We ran r²SCAN on orthorhombic cobalt monoboride in Pnma (+3% (010) biaxial strain) and found that its atomic volume is 8 Å³ per atom. Experimentally, unstrained CoB (Pnma) has a volume of 7.86 Å³/atom (diffraction).
We ran r²SCAN on orthorhombic NbPdWZr in Immm (-1% uniaxial deformation along [010]) and found that its atomic volume is 17 Å³ per atom.
We ran r²SCAN on trigonal Al3Ba3Ge2O14Sb in P321 and found that its atomic volume is 14 Å³ per atom.
We ran GGA-PBEsol on monoclinic CdGaInSe2Te2 in C2 (at a pressure of 3 GPa) and found that its atomic volume is 28 Å³ per atom.
We ran AM05 on orthorhombic Al2MgNiZn2Zr3 in Amm2 and found that its atomic volume is 17 Å³ per atom.
When monoclinic S4SiSr2 in P2_1/m is calculated with SevenNet-l3i5 (machine-learned potential), the atomic volume is 25 Å³ per atom.
When rhombohedral Se3Sn4Te in R-3m (+1.5% (0001) biaxial strain) is calculated with optB88-vdW, the atomic volume is 31 Å³ per atom.
When tetragonal Cu4Sn in I4/m (-0.8% (001) biaxial strain) is calculated with HSE, the atomic volume is 14 Å³ per atom.
We ran r²SCAN on MoCo2 in Fd-3m and found that its atomic volume is 12 Å³ per atom.
We ran r2SCAN-L on CdSiO3 in R-3 and found that its atomic volume is 10 Å³ per atom. In experiments on CdSiO3 (P21/c), the volume is 12.62 Å³/atom (293 K, diffraction).
We ran SevenNet-0 (machine-learned potential) on hexagonal GePdTi in P-62m and found that its atomic volume is 16 Å³ per atom. In the lab, GePdTi (P-62m) shows a volume of 15.52 Å³/atom (293 K, diffraction).
We ran PET-MAD-S 1.6 (machine-learned potential) on CdAlAsSe in R3m and found that its atomic volume is 25 Å³ per atom.
When Ag2CdGeTe4 in I-42m is calculated with GGA-PBEsol, the atomic volume is 31 Å³ per atom.
We ran vdW-DF3-opt2 on SrLa2 in I4/mmm and found that its atomic volume is 40 Å³ per atom.
We ran r²SCAN on orthorhombic AgLaPt2Zn2 in Cccm and found that its atomic volume is 18 Å³ per atom.
When cubic argon in Pm-3n (at a pressure of 3 GPa) is calculated with DFT-LDA, the atomic volume is 25 Å³ per atom.